First-principles data

GGA-PBEsol predicts that the cadmium zinc oxide Cd5ZnO6 (P-4m2) has a V/N of 18.8 Å³ per atom.
GGA-PBEsol gives V (Im-3m) a V/N of 12.9 Å³ per atom. Experimentally, it has a volume of 13.89 Å³/atom (diffraction).
HSE06 gives GaAlN2 (P4/mmm) a V/N of 8.8 Å³ per atom.
SCAN+rVV10 predicts that the silver lanthanum oxide AgLaO2 (P63/mmc) has a V/N of 15.7 Å³ per atom.
r²SCAN+D3(BJ)+SOC gives intermetallic TaNbRu (Fmm2) a V/N of 16.3 Å³ per atom.
optB88-vdW gives intermetallic Pt2Al (Fm-3m) a V/N of 16.4 Å³ per atom.
r²SCAN+D3(BJ) gives MgOCl (C2/m) a V/N of 15.4 Å³ per atom.
HSE06 predicts that the vanadium tungsten germanide VWGe4 (C2/m) has a V/N of 14.6 Å³ per atom.
PET-OMAD-S (machine-learned potential) gives ε1-Cu3Ge a V/N of 12.2 Å³ per atom.
PET-OMAD-S (machine-learned potential) gives InGaAlP3 (P3m1) (+0.5% biaxial strain in the (0001) plane) a V/N of 22.1 Å³ per atom.
r²SCAN gives the sodium actinium lutetium selenide Na2AcLuSe4 (P2/m) a V/N of 27.7 Å³ per atom.
r²SCAN predicts that the radium strontium hafnium oxide Ra2SrHf2O7 (I4/mmm) has a V/N of 16.1 Å³ per atom.
GGA-PBEsol gives intermetallic Pt5AlSn (P4/mmm) a V/N of 16.5 Å³ per atom.
Stillinger-Weber (force field) gives ordered Cd0.5Hg0.25Zn0.25Se (P-4m2) a V/N of 26.5 Å³ per atom.
PET-OMat-S (machine-learned potential) gives CsNaHgTe2 (I-4m2) a V/N of 37.9 Å³ per atom.
HSE06 gives defect chalcopyrite Ga2MnS4 (-1.5% (001) biaxial strain) a V/N of 22.0 Å³ per atom. When unstrained Ga2MnS4 (C2/c) is measured, the volume is 20.77 Å³/atom (diffraction).
r²SCAN+SOC gives the barium platinum copper germanide BaPtCuGe2 (I-4m2) a V/N of 21.6 Å³ per atom.
MS1 predicts that LaTeBr (P4/nmm) has a V/N of 31.2 Å³ per atom.
r²SCAN predicts that ZrNb5N6 (R32) has a V/N of 11.1 Å³ per atom.
r²SCAN+SOC predicts that ordered Ta0.5Nb0.5W0.5Mo0.5 (I4/mmm) (-1% (001) biaxial strain) has a V/N of 16.5 Å³ per atom.
revTPSS predicts that the strontium zinc nitride SrZn2N2 (P-3m1) has a V/N of 13.5 Å³ per atom.
r²SCAN predicts that Pd2AsTe (P-6m2) has a V/N of 19.7 Å³ per atom.
GGA-PBEsol predicts that intermetallic TaNb5 (Cmmm) has a V/N of 17.5 Å³ per atom.
LDA gives SbS2 (C2/m) (-1% (001) biaxial strain) a V/N of 21.6 Å³ per atom.
MACE-MPA-0 (machine-learned potential) predicts that AlGa5P4Sb2 (Pmm2) (+1.5% (001) biaxial strain) has a V/N of 23.8 Å³ per atom.
MACE-MPA-0 (machine-learned potential) predicts that intermetallic V2Cu3Pd3 (C222) (remark: not the ground state) has a V/N of 13.7 Å³ per atom.
GGA-PBEsol gives the lithium tantalum ruthenium germanide LiTaRuGe (F-43m) a V/N of 13.9 Å³ per atom.
PET-OMat-S (machine-learned potential) gives Mg2SiS4 (Fd-3m) a V/N of 19.1 Å³ per atom.
r²SCAN gives the magnesium vanadium oxide Mg2V3O8 (P63mc) (remark: doubtful: the cells may differ in a second way, such as a distortion that only some of them made, so their differences needn't come from the stated change) a V/N of 10.3 Å³ per atom.
N12 predicts that ordered GaP0.6Sb0.4 (R3m) has a V/N of 23.1 Å³ per atom.
r²SCAN gives ordered Ga0.75Al0.25N (Cm) a V/N of 11.8 Å³ per atom.
PET-OMAD-S (machine-learned potential) predicts that the lead tin sulfide PbSnS2 (P4/mmm) has a V/N of 24.7 Å³ per atom.